First-principles data

CaMn2As2 (calcium manganese arsenide) (P-3m1, trigonal), biaxially strained by -1% in the (0001) plane by GGA-PBE -> lattice constant a 4.117 Å, lattice constant c 7.003 Å, D_calc 4.842 g/cm³, mean NN distance 2.551 Å, min. Ca–1NN distance 3.011 Å, maximum first-shell Ca–neighbour separation r_max 3.011 Å; vs observed: unstrained CaMn2As2 (trigonal CaAl2Si2-type, P-3m1): a = 4.238, c = 7.033 Å (300 K, hexagonal setting, powder XRD Rietveld)
Si2GeO6 (C222, orthorhombic) by LDA -> lattice constant a 5.110 Å, b-axis length 8.984 Å, lattice constant c 5.647 Å, D_calc 2.880 g/cm³, mean NN distance 1.621 Å, min. Si–1NN distance 1.606 Å
CoCu5Sn6 intermetallic (P-3m1, trigonal), +1% uniaxial strain parallel to [1-100] by GGA-PBE -> lattice constant a 4.160 Å, lattice constant c 15.30 Å, D_calc 7.951 g/cm³, mean NN distance 2.614 Å, min. Co–1NN distance 2.512 Å, maximum first-shell Co–neighbour separation r_max 2.654 Å
ZrW3TiC5 (zirconium tungsten titanium carbide) (R3m, rhombohedral), external pressure of 6 GPa by GGA-PBEsol -> lattice constant a 3.093 Å, lattice constant c 37.76 Å, D_calc 11.95 g/cm³, mean NN distance 2.164 Å, min. W–1NN distance 2.149 Å, maximum first-shell W–neighbour separation r_max 2.183 Å
Mo (Im-3m, cubic), external pressure of 8 GPa by GGA-PBEsol -> lattice constant a 3.103 Å, D_calc 10.67 g/cm³, mean NN distance 2.687 Å, min. Mo–1NN distance 2.687 Å, maximum first-shell Mo–neighbour separation r_max 2.687 Å, volume change -2.657 %; vs observed: Mo (body-centred cubic, Im-3m) at ambient pressure: a = 3.147 Å; Mo (cubic, Im-3m) at ambient pressure: density 10.2 g/cm³
IrHf2NbO8 (iridium hafnium niobium oxide) (Cmm2, orthorhombic) by LDA -> lattice constant a 6.680 Å, b-axis length 6.719 Å, lattice constant c 6.194 Å, D_calc 9.199 g/cm³, mean NN distance 1.995 Å, min. Hf–1NN distance 2.025 Å
SiO2 (C2/c, monoclinic), biaxially strained by -0.8% in the (010) plane by GGA-PBE -> lattice constant a 8.880 Å, b-axis length 4.984 Å, lattice constant c 8.906 Å, D_calc 2.185 g/cm³, mean NN distance 1.630 Å, min. O–1NN distance 1.623 Å; vs observed: unstrained SiO2 (amorphous): density 2.27 g/cm³ (300 K)
Ta2WMoSe8 (P3m1), -0.75% uniaxial strain along [11-20] by PBE+D3(BJ) -> lattice constant a 3.350 Å, lattice constant c 25.37 Å, D_calc 8.619 g/cm³, mean NN distance 2.558 Å, min. Mo–1NN distance 2.536 Å, maximum first-shell Mo–neighbour separation r_max 2.543 Å